With WC, we obtain for IrAg3 (No. 221) a density of states within about 0.4 eV of the Fermi level of 0.744 states/eV per atom. Calculations on ZnCuP (No. 216) with PBEsol yield a volume of 15 Å³/atom. Calculations on sodium indate (No. 166) (+1% [0001] uniaxial strain) with PBEsol+D3(BJ) (remark: doubtful) yield a hole mass (harmonic mean over directions) of 1.389 m_e. Experiment gives MgH2 (P42/mnm) at ambient pressure a volume of 10.27 Å³/atom (diffraction). With rev-vdW-DF2, we obtain for α-MgH2 (P42/mnm) (at 7.5 GPa) a volume of 9 Å³/atom. Experimentally, unstrained SiO2 (P3121) has a volume of 12.62 Å³/atom (diffraction). With Vashishta (force field), we obtain for β-cristobalite silica (No. 122) (+2% equibiaxial strain in (001)) a volume of 15 Å³/atom. Calculations on AlGaN2 (No. 166) with PBE yield an electron effective mass of 0.32 m_e. In experiments on RbF (NaCl structure, Fm-3m) at ambient pressure, the band gap is 10.3 eV. With rSCAN, we obtain for rock-salt RbF (Fm-3m) (at 1 GPa) a calculated band gap of 6.5 eV. Measurements on ZnS (F-43m) find a volume of 20.51 Å³/atom (diffraction). Calculations on zinc-blende ZnS with PET-MAD-S 1.6 (machine-learned potential) yield a volume of 20 Å³/atom. Calculations on B2AsSb (No. 115) (-1.5% equibiaxial strain in (001)) with PBEsol yield a lattice constant a of 3.482 Å, a lattice constant c of 5.065 Å, a density of 5.903 g/cm³, a mean distance to the nearest neighbour of 2.124 Å, a shortest distance from Sb to its first shell of neighbours of 2.216 Å and a longest distance from Sb to its first shell of neighbours of 2.216 Å. Calculations on Mo2TiNb (No. 225) with PET-OMAD-S (machine-learned potential) (remark: without LO-TO splitting) yield a highest zone-center phonon of 273 cm-1. With PET-OMat-S+D3(BJ) (machine-learned potential), we obtain for Ca2PI (No. 166) (-2.4% biaxial (11-20) strain at constant perpendicular cell length) an energy relative to the unstrained cell of 9.649 meV/atom and a mean in-plane stress, positive in tension of -2.409 GPa. With r2SCAN, we obtain for hexagonal close-packed yttrium (remark: without LO-TO splitting) a highest zone-center phonon of 158 cm-1. Calculations on Mo2WRu (No. 225) with PET-OMAD-S (machine-learned potential) yield a lowest optical phonon at the zone centre (negative if imaginary) of 66.53 cm⁻¹. With PBEsol, we obtain for indium triphosphide (No. 166) (remark: doubtful) a resistivity from phonons at 300 K (in the basal plane) of 62.81 μΩ cm, a resistivity from phonons at 300 K (along c) of 74.97 μΩ cm, an electron-phonon coupling constant λ of 0.233 and an electrons' mean free path at 300 K of 11.14 nm. Experimentally, Tc (hcp, P63/mmc) has a bulk modulus of 281 GPa (polycrystal, 298 K). With PET-OMAD-S (machine-learned potential), we obtain for Tc (Fm-3m) a bulk modulus of 266 GPa. Experiment gives TiN (Fm-3m) at ambient pressure a shear modulus of 210 GPa (polycrystal, 298 K) and a Young's modulus of 440 GPa. Experiment gives TiN (cubic, Fm-3m) at ambient pressure a C11 of 625 GPa and a C12 of 171 GPa. Calculations on rock-salt titanium nitride (under 7.5 GPa) with PBEsol yield a density of states within about 0.2 eV of the Fermi level of 0.390 states/eV per atom, a mean Fermi velocity of 7.504 10⁵ m/s, a shear modulus (Hill average) of 218.0 GPa, a Young's modulus (Hill average) of 536.9 GPa, an elastic constant C11 of 724.5 GPa and an elastic constant C12 of 138.1 GPa. Measurements on ZnSe (F-43m) at ambient pressure find a shear modulus of 29.1 GPa, a Young's modulus of 70.3 GPa (polycrystal, CVD material) and a C12 of 49.8 GPa (298 K). Measurements on ZnSe (cubic, F-43m) at ambient pressure find a C44 of 39.84 GPa (single crystal, 300 K, ultrasonic). Measurements on ZnSe (zinc blende, F-43m) at ambient pressure find a C11 of 89.5 GPa. With PBEsol, we obtain for sphalerite zinc selenide (under 4 GPa) a shear modulus (Hill average) of 28.25 GPa, a Young's modulus (Hill average) of 76.17 GPa, an elastic constant C11 of 105.8 GPa, an elastic constant C12 of 72.29 GPa and an elastic constant C44 of 40.06 GPa. Calculations on Ti2ZrHfN4 (No. 119) with r2SCAN yield a volume of 11 Å³/atom. Calculations on TiNi2Al (Fm-3m) with PBEsol yield a bulk modulus of 180 GPa. Calculations on SnAuLi2 (No. 216) (under 4 GPa) with TPSS yield a calculated band gap of 0.0 eV. Calculations on wurtzite aluminum nitride (No. 186) (-2.25% biaxial (0001) strain at constant perpendicular cell length) with LDA yield a hole mass (harmonic mean over directions) of 0.822 m_e, an energy relative to the unstrained cell of 19.62 meV/atom and a mean in-plane stress, positive in tension of -13.49 GPa. With PBE, we obtain for Zn3MgO4 (No. 8) a formation energy of -1.7 eV/atom. In the lab, LaOCl (P4/nmm) shows a volume of 19.46 Å³/atom (diffraction). With PET-OMAD-S (machine-learned potential), we obtain for PbFCl-type lanthanum oxychloride a volume of 20 Å³/atom. Calculations on GaAlPSb (P3m1) with PBEsol yield a lattice constant a of 4.077 Å, a lattice constant c of 6.745 Å, a density of 4.267 g/cm³ and a mean distance to the nearest neighbour of 2.439 Å. Experiment gives BaCl2 (Pnma) a formation enthalpy of -205.6 kcal/mol (298 K). With PBEsol, we obtain for cubic barium chloride (No. 225) a formation energy of -2.6 eV/atom. Calculations on YTaS4 (P2/c) with PBEsol yield a mean distance from the S site to its first shell of neighbours of 2.393 Å. Calculations on B1 barium telluride (-0.75% [110] uniaxial strain) with LDA (remark: doubtful) yield an electron effective mass of 0.29 m_e. Measurements on HfO2 (P21/c) find a volume of 11.53 Å³/atom (diffraction). With LDA, we obtain for hafnium oxide (No. 154) a volume of 23 Å³/atom. With rev-vdW-DF2, we obtain for TiVC (No. 160) a density of states within about 0.2 eV of the Fermi level of 0.891 states/eV per atom and a mean Fermi velocity of 2.650 10⁵ m/s. As measured, BN (F-43m) has a volume of 5.91 Å³/atom (diffraction). With LDA, we obtain for boron nitride (No. 42) a volume of 9 Å³/atom. With PET-OMAD-S (machine-learned potential), we obtain for BeLiAs (No. 129) an elastic constant C44 of 35.13 GPa, a Poisson's ratio (Hill average) of 0.229, a longitudinal speed of sound in a polycrystal of 5.327 km/s, a transverse speed of sound in a polycrystal of 3.159 km/s and an elastic Debye temperature of 431.2 K. Calculations on Cu2La (No. 191) (+0.8% [0001] uniaxial strain) with r2SCAN yield a calculated band gap of 0.0 eV.